Calculated properties

With DFT (PBEsol), we obtain for MnP-type nickel germanide (-2.4% biaxial strain in the (100) plane) a unit cell dimension a of 5.474 Å, a b-axis length of 3.359 Å, a unit cell dimension c of 5.596 Å, a theoretical density of 8.476 g/cm^3, an average nearest-neighbour interatomic distance of 2.323 Å and a shortest center-to-vertex distance in the Ge coordination polyhedron of 2.323 Å. As measured, NiGe (Pnma) has a = 5.4, b = 3.45, c = 5.85 Å (powder, X-ray diffraction, on the paper's own axes).